compound & symmetry & system & expt. & method & remark & result \\
\hline
monoclinic CuCo2BiO4 & C2/m, monoclinic & at 15 GPa & - & DFT-PBEsol & - & average volume per atom 10.4 Å^3/atom \\
In3N2Sb & I-4m2 & - & - & MACE-MPA-0 (machine-learned potential) & - & formation energy per atom 0.17 eV atom⁻¹ \\
trigonal TaTi5C4Si2 & P-3m1, trigonal & - & - & PET-OMat-S (machine-learned potential) & - & average volume per atom 12.3 Å^3/atom \\
orthorhombic niobium pentoxide & Pmmn, orthorhombic & constrained to the V2O5 lattice & - & DFT-PBEsol & - & mean nearest-neighbour distance 1.811 Å; ⟨d⟩ from the Nb site to its 5 NNs 1.909 Å \\
hexagonal Rh5B4 & P6_3/mmc, hexagonal & at 2 GPa & Rh5B4 (P63/mmc) at ambient pressure: volume 10.72 Å³/atom (diffraction) & DFT-PBEsol & - & average volume per atom 10.6 Å^3/atom \\
cubic BaPbNb2O6 & Fm-3m, cubic & - & - & DFT-PBE & - & density of states within about 0.2 eV of the Fermi energy 0.333 states/eV per atom; Hill shear modulus 61.48 GPa; Young's modulus (Voigt–Reuss–Hill average) 165.0 GPa; C11 309.8 GPa; C12 106.1 GPa; C44 43.31 GPa \\
zinc-blende ZnS & F-43m & - & band gap 3.67 eV (zinc-blende, 298 K, direct, optical absorption) & HSEsol & - & computed band gap 3.33 eV \\
Sr2TiSnO6 & P4/m & -2.25% biaxial strain in the (110) plane & - & DFT-PBE & - & c lattice constant 3.983 Å; density 5.757 g/cc; mean nearest-neighbour distance 2.098 Å; distance from titanium to the closest atom in its first coordination shell 1.924 Å; strain perpendicular to the (110) plane 1.554 % \\
half-Heusler YNiBi & F-43m & - & - & DFT-PBE & - & average volume per atom 22.8 Å^3/atom \\
rhombohedral GaAlP2 & R3m, rhombohedral & at 6 GPa & - & revPBE+D3(BJ) & doubtful: the k-points may have missed a band edge, or a crossing of bands & electron effective mass 0.37 m_e \\
rock-salt yttrium antimonide & - & - & - & rev-vdW-DF2 & - & computed band gap 0.00 eV \\
spinel CuRh2Se4 & - & -0.8% (001) biaxial strain & - & DFT-r2SCAN & - & density 7.153 g/cc; mean nearest-neighbour distance 2.412 Å; distance from rhodium to the closest atom in its first coordination shell 2.481 Å; longest Rh–neighbour distance in the first coordination sphere 2.487 Å; strain perpendicular to the (001) plane 0.851 % \\
orthorhombic germanium difluoride & P2_12_12_1, orthorhombic & - & volume 16.73 Å³/atom (diffraction) & rev-vdW-DF2 & doubtful: two programs disagree under rev-vdW-DF2 & average volume per atom 15.7 Å^3/atom \\
rhombohedral Ti2RuFeO6 & R3, rhombohedral & at 3 GPa & - & DFT-PBEsol & - & computed band gap 0.57 eV \\
WSeTe & - & freestanding sheet & - & r2SCAN+rVV10 & - & valence band maximum below the vacuum level 5.03 eV \\
orthorhombic lanthanum lutetium oxide & - & -0.8% (010) biaxial strain & - & DFT-PBEsol & - & average volume per atom 14.3 Å^3/atom \\